DFT results

| crystal | space group | system | functional | result | measured |
|---|---|---|---|---|---|
| cubic BaFeO3 | Pm-3m | - | optPBE-vdW | mean atomic volume 12 A^3/atom | BaFeO3 (R3m): volume 13.08 Å³/atom (293 K, diffraction) |
| Fe3Ge | Fm-3m | FM | AM05 | electronic density of states near the Fermi level (within about 0.2 eV) 0.751 states/eV per atom; mean magnitude of the group velocity on the Fermi surface 2.759 10⁵ m/s; near-E_F spin polarization -26.66 %; maximum spin magnetic moment on a single atom 2.535 Bohr magnetons | Fe3Ge (Pm-3m): ordered moment 2.2 μB (for Fe, magnetization and Mossbauer spectroscopy) |